First-principles data

At the PBEsol level, Rb2SnH5F (space group I4mm) (+0.75% uniaxial strain along [100]) shows a calculated Eg^dir of 2.073 eV. According to LDA, CrNi3Te4 (space group R3m, no. 160) (120° spiral magnetic order) has an electronic density of states near the Fermi level (within about 0.4 eV) of 0.841 states/eV per atom and a highest spin magnetic moment among all atomic sites of 0.679 Bohr magnetons. According to PET-OMat-S (machine-learned potential), TiRuRhIn (space group F-43m, no. 216) has a formation energy per atom of -0.54 eV/atom. At the SevenNet-l3i5 (machine-learned potential) level, PbNb6Se16 (space group Amm2, no. 38) shows a formation energy per atom of -0.48 eV/atom. At the LDA level, CoIn4 (space group Im-3m, no. 229) shows an electronic density of states near the Fermi level (within about 0.2 eV) of 0.825 states/eV per atom, a spin polarization around the Fermi energy of -13.11 % and a highest spin magnetic moment among all atomic sites of 0.320 Bohr magnetons. At the PBEsol level, Ga4Al2As3Sb3 (space group P3m1) (+1.5% biaxial strain in the (0001) plane) shows an elastic strain energy of 4.372 meV/atom and an average in-plane normal stress (+ tensile, − compressive) of 1.828 GPa. According to HSE06, bismuth tungsten oxide (space group Aea2, no. 41) (remark: doubtful) has a hole eff. mass (directional harmonic avg.) of 6.163 m_0. At the r2SCAN level, WTiSi2 (space group Pmn21) (-3.6% biaxial strain in the (010) plane) shows an electronic density of states near the Fermi level (within about 0.2 eV) of 0.622 states/eV per atom, an elastic strain energy of 41.95 meV/atom and an average in-plane normal stress (+ tensile, − compressive) of -12.62 GPa. At the SCAN level, TiCoBi (space group F-43m, no. 216) shows a hole eff. mass (directional harmonic avg.) of 0.594 m_0. According to HSE06+D3(BJ), Zn4SbP3I4 (space group Cm, no. 8) has a calculated Eg^dir of 0.605 eV. According to PBEsol, Ti3Co5 (space group Cmmm, no. 65) (uniaxial strain ε = +1% along [001]) has a magnetic moment per atom of 0.08 μB per atom. At the PBEsol level, Fe5Mn3 (space group I4/mmm) shows a volume of 10.7 Å³/atom. According to PET-OMat-S (machine-learned potential), TiNb2C2 (space group P4/mbm, no. 127) has a bulk modulus B0 of 236 GPa. As measured, MgO (Fm-3m) has a density of 3.58 g/cm³ (periclase, 298 K) and a = 4.208 Å. According to r2SCAN, magnesium monoxide (space group Fm-3m, no. 225) has a volumetric mass density of 3.627 g/cc, an avg. NN distance rNN of 2.097 Å, a length of lattice vector a of 4.195 Å and an average of the 4 shortest interatomic distances from the Mg site of 2.097 Å. At the LDA level, Ag4CuAuBi2Te8 (space group I-4m2) (on the lattice of Ag4CuAuV2Te8) shows a calculated bandgap energy of 0.00 eV. According to MACE-MPA-0 (machine-learned potential), CoPtNi4Al8 (space group P2/m, no. 10) has a G_VRH of 78.34 GPa, an isotropic Young's modulus in the Voigt–Reuss–Hill (VRH) scheme of 199.2 GPa, a ν_VRH of 0.271, a polycrystalline longitudinal sound velocity of 6.378 km/s, a transverse elastic wave velocity in the polycrystal of 3.573 km/s and a Debye characteristic temperature from elastic data of 495.8 K. According to PBEsol, YSeS (space group Cm, no. 8) (remark: without LO-TO splitting) has a top zone-centre optical mode of 391 cm⁻¹. According to r2SCAN+rVV10, IrCuO4 (space group Cmmm, no. 65) has an electronic density of states near the Fermi level (within about 0.2 eV) of 0.428 states/eV per atom, a spin polarization around the Fermi energy of 21.71 % and a highest spin magnetic moment among all atomic sites of 0.670 Bohr magnetons. According to HISS, Mg4Pt2PdIn (space group R-3m, no. 166) (with the lattice vectors of Mg4Pt2PdAg) has a calculated bandgap energy of 0.00 eV. At the TM level, GdSc2ZnN (space group P4/mmm, no. 123) shows a volume of 18.5 Å³/atom. At the PBEsol level, Ti8Ru3Pd (space group P4/mmm, no. 123) shows a lowest zone-center optical phonon frequency (negative if imaginary) of 57.20 cm⁻¹. According to PBEsol+DMFT, MnFe2Al4 (space group R-3m, no. 166) (at a pressure of 5 GPa) has a largest screened d-shell local moment in the paramagnetic phase of 2.873 Bohr magnetons and a largest instantaneous d-shell magnetic moment of 3.143 Bohr magnetons. At the PBEsol level, Cs3K2AgSb2 (space group R-3m) (remark: without LO-TO splitting) shows a top zone-centre optical mode of 182 cm⁻¹. At the r2SCAN level, RePd12 (space group Im-3) (remark: without LO-TO splitting) shows a top zone-centre optical mode of 227 cm⁻¹.